cubic LiScAu6 (Fm-3m); r2SCAN meta-GGA; volume 17.3 Å³ per atom
rhombohedral AuIrS2 (R-3m); HSE06 hybrid DFT; volume 19.2 Å³ per atom
cubic FeNi6Zn (Fm-3m); r2SCAN meta-GGA; volume 10.9 Å³ per atom
rhombohedral HfTa3O6 (R-3), temperature: 300; Boltzmann equation in r²SCAN; mean lattice thermal conductivity at 300 K by the Boltzmann equation in r2SCAN 12.89 W/(m K); lattice thermal conductivity in its worst direction at 300 K by the Boltzmann equation in r2SCAN 12.17 W/(m K); ratio of the best direction's lattice thermal conductivity to the worst's at 300 K by the Boltzmann equation in r2SCAN 1.18; mean width of the phonons, as a share of their frequency, at 300 K by the Boltzmann equation in r2SCAN 0.89 %; share of the lattice thermal conductivity that is tunnelling between modes at 300 K by the Boltzmann equation in r2SCAN 1.50 %
Bi4Se2S (R-3m); r²SCAN+rVV10; formation energy -0.31 eV per atom
In4S3 (Cmc21), temperature: 600, bands: hse06, carriers: holes, doping: 19; phonons at Γ and the response to a field (r²SCAN+rVV10); static permittivity, as AMSET was given it 23.4; polar phonon's effective energy 23 meV
monoclinic Ta2CoNi4 (C2/m), gap: HSE06, wavelength: 365, period: 100, width: 30, height: 150; Meep, on r²SCAN; wire-grid extinction ratio at 365 nm 41.9 dB; wire-grid transmittance at 365 nm 64 %
SnGe4Te5 (R3m), temperature: 600, bands: hse06, carriers: holes, doping: 19; phonons at Γ and the response to a field (r²SCAN+rVV10); static permittivity, as AMSET was given it 109.1; polar phonon's effective energy 18 meV
cubic ScTiN2 (Fd-3m); r2SCAN meta-GGA; shear modulus 194 GPa; Young's modulus 465 GPa
orthorhombic CdGa4As2Se4 (C222); r2SCAN meta-GGA; electronic permittivity by r2SCAN 7.97
monoclinic Be2B2O5 (P2_1); evGW0 from r²SCAN; least direct gap by evGW0 12.34 eV
trigonal TiVC2 (P-3m1); r2SCAN meta-GGA; bulk modulus 292 GPa
cubic ordered BaHf0.5Ti0.5O3 (Fm-3m); G0W0 with spin-orbit coupling; computed band gap 4.32 eV; vs expt.: BaHf0.5Ti0.5O3 (alloy, amorphous): optical gap = 4.6 eV (film, direct allowed transition fit, spectroscopic ellipsometry)
orthorhombic GeS; r²SCAN+D4; density 3.99 g/cm³; energy above competing phases 32 meV/atom; vs expt.: density = 4.24 g/cm³ (orthorhombic)
hexagonal Mg2HfB6 (P6/mmm); r²SCAN with the coupling to phonons; Sommerfeld coefficient γ in r2SCAN 5.48 mJ/(mol K²)
PdO2 (Pbcn); r²SCAN+rVV10; magnetic moment 0.00 μB per atom
orthorhombic NaGaSb4 (F222); r2SCAN meta-GGA; electronic permittivity by r2SCAN 14.62
orthorhombic Mg6NbO8 (Cmmm); an independent-particle absorption spectrum (r²SCAN, shifted to G0W0's gap); computed height of the onset of absorption above the band gap 2.47 eV; birefringence at 589 nm 0.275; refractive index at 589 nm 1.90
monoclinic BiSbSeS3 (C2/m); HSE06 hybrid DFT; computed least direct gap 1.71 eV
trigonal Y4Tc6RuRh (P-3m1); r2SCAN meta-GGA; bulk modulus 174 GPa
tetragonal UNi2Si2 (I4/mmm); r²SCAN, from the optical spectrum; plasma energy of the free electrons 3.34 eV
orthorhombic Ga4Al2P4S3 (Pmn2_1); r²SCANh; magnetic moment 0.00 μB per atom
Co4Ga2O9 (P-3c1); r2SCAN meta-GGA; volume 8.9 Å³ per atom
ScZr3Os4 (Im-3m), spin-orbit: if heavy; the bands' velocities (r²SCAN, with PBEsol's spin-orbit correction); plasma energy in r2SCAN, with any correction for spin-orbit coupling 5.11 eV
monoclinic TlTaO2F2 (P2_1/c); r2SCAN meta-GGA; density 7.44 g/cm³; energy above competing phases 16 meV/atom; cohesive energy 5.73 eV/atom
monoclinic LuBiGa2Mo2O12 (Pc); r²SCAN+U; shear modulus 84 GPa; Young's modulus 212 GPa
orthorhombic MgB2C2 (Cmce), (112) face; r2SCAN meta-GGA; surface energy 1.87 J/m²
tetragonal Cs8Pt (I4/m), compare: mixture; RPBE against the same mixture relaxed again; energy in RPBE above the mixture of its competing phases 78 meV per atom
tetragonal Cs2Cl (I4/mmm); vdW-DF3-opt2; formation energy -1.37 eV per atom
orthorhombic BaFe2N2 (Pmmn); r2SCAN meta-GGA; magnetic moment 0.00 μB per atom
tetragonal NaMg4V3O12 (I-42d); r2SCAN meta-GGA; volume 11.3 Å³ per atom; vs expt.: volume = 11.45 Å³/atom (diffraction)
rhombohedral InGeAsS (R3m); HSE06 hybrid DFT; computed least direct gap 1.48 eV